Computed values

* Al4B2N4AsP (Cm): DFT (PBEsol) lowest optical phonon at the zone centre (negative if imaginary) 147.8 cm⁻¹
* Mg4Zn2S3Se3 (P3m1), on the lattice of Cd4Zn2S3Se3: HSE06+BSE refractive index at 589 nm with excitons 2.479
* LaYCdZn (P4mm): DFT (PBEsol) elastic Debye temperature 209.6 K
* Nb6PdRh (Pm-3): PET-OMAD-S (machine-learned potential) volume 16.8 Å³/atom
* InAlBSb3 (Cm): DFT (PBEsol) energy of formation 0.18 eV/atom
* Mg3ZnCd2Cl6 (C2/m): DFT (PBEsol) (remark: doubtful: it relaxed to a cell whose proportions differ from the given one's by over 8%) energy of formation -1.22 eV/atom
* WC-type MoN, shear strain of +2.25% between the [1-100] and [11-20] directions: GW (G0W0 from PBEsol) theoretical band gap 0.00 eV; vs expt.: unstrained MoN (P63mc): band gap 0 eV (a metal, no gap)
* HfNiCuIn (F-43m), -3% biaxial strain in the (001) plane: MS0 volume 14.9 Å³/atom
* BaCuSn3 (I4mm): DFT (PBEsol) elastic constant C33 90.39 GPa, elastic constant C44 31.78 GPa, Drude plasma energy (mean over directions) 4.611 eV, Drude plasma energy (in the basal plane) 5.443 eV, Drude plasma energy (along c) 2.126 eV, resistivity times mean free path, ρλ (mean over directions) 22.12 10⁻¹⁶ Ω m²
* ordered BeZn1.5Cd0.5SeSTe (P1): HSE06 hybrid DFT transverse speed of sound in a polycrystal 2.497 km/s, elastic Debye temperature 293.7 K
* ordered Hg0.2Zn0.8S0.8Te0.2 (R3m): DFT (PBEsol) lowest optical phonon at the zone centre (negative if imaginary) 26.69 cm⁻¹
* ScHfIrCu (F-43m): MACE-MPA-0 (machine-learned potential) bulk modulus 148 GPa
* Na4GaBr5 (I4/m): PBEsol+SOC theoretical smallest direct gap 2.946 eV
* Na2Ni3 (C2/m): PET-OMat-S (machine-learned potential) highest zone-centre vibration of the computed cell 305.4 cm⁻¹
* Mg3CdZn2O6 (P3m1): WC energy of formation -2.03 eV/atom
* Hf5Pd (P4/mmm): HSE06 hybrid DFT energy of formation -0.22 eV/atom